{"formula": "Sc2AlInO6", "sg": "P21/c", "xc": "r²SCAN", "lattice constant a [Å]": 5.079, "lattice constant b [Å]": 5.389, "lattice constant c [Å]": 9.173, "density [g/cm³]": 5.155, "mean distance to the nearest neighbour [Å]": 1.958, "β of the conventional cell [°]": 122.8}
{"formula": "GaAuTeSe", "sg": "I212121", "xc": "r2SCANh", "remark": "doubtful: it includes the strain energy of another functional's geometry", "energy of mixing from AuGaTe2 and AuGaSe2 in the I-42d structure [meV/atom]": 15.87}
{"formula": "PdNi5B6", "sg": "Cm", "xc": "r²SCAN", "mean distance from the Pd site to its 4 nearest neighbours [Å]": 2.143}
{"formula": "BiNiHf", "sg": "F-43m", "case": "+3% (110) biaxial strain, out-of-plane dimension fixed", "xc": "HSE06", "remark": "without LO-TO splitting", "highest zone-center phonon [cm-1]": 172}
{"formula": "HfTa2AlC4", "sg": "Pmmm", "xc": "PET-OMAD-S (machine-learned potential)", "lowest optical phonon at the zone centre (negative if imaginary) [cm⁻¹]": 109.8}
{"formula": "GaPtTa", "sg": "P63/mmc", "xc": "PET-OMat-S (machine-learned potential)", "shear modulus (Hill average) [GPa]": 62.82, "Young's modulus (Hill average) [GPa]": 170.0, "elastic constant C11 [GPa]": 317.1, "elastic constant C12 [GPa]": 156.0, "elastic constant C13 [GPa]": 139.2, "elastic constant C33 [GPa]": 248.8}
{"formula": "gallium monosulfide (GaS)", "sg": "R-3m", "case": "-0.5% uniaxial deformation along [0001]", "xc": "evGW@r2SCAN", "computed band gap [eV]": 2.84, "experimental value": "GaS (3-layer polytype, R-3m): band gap 2.55 eV (film, room-temperature photoluminescence)"}
{"formula": "rock-salt sodium bromide", "case": "strained +1.12% in shear between [110] and [001]", "xc": "PBEsol", "computed smallest direct gap [eV]": 4.056, "experimental value": "unstrained NaBr (Fm-3m): band gap 7.1 eV"}
{"formula": "Mg2Zn3S3Te2", "sg": "R3m", "xc": "r²SCAN", "hole mass (harmonic mean over directions) [m_e]": 0.333}
{"formula": "AuNb3", "sg": "Pm-3n", "xc": "SCAN", "density of states within about 0.4 eV of the Fermi level [states/eV per atom]": 1.137}
{"formula": "CsGeSbBr6", "sg": "P312", "xc": "PET-OMAD-S (machine-learned potential)", "shear modulus (Hill average) [GPa]": 4.38, "Young's modulus (Hill average) [GPa]": 11.76, "elastic constant C11 [GPa]": 20.41, "elastic constant C12 [GPa]": 11.11, "elastic constant C13 [GPa]": 8.64, "elastic constant C33 [GPa]": 16.34}
{"formula": "InK4I5", "sg": "I4/m", "xc": "GAM", "electron effective mass [m_e]": 0.46}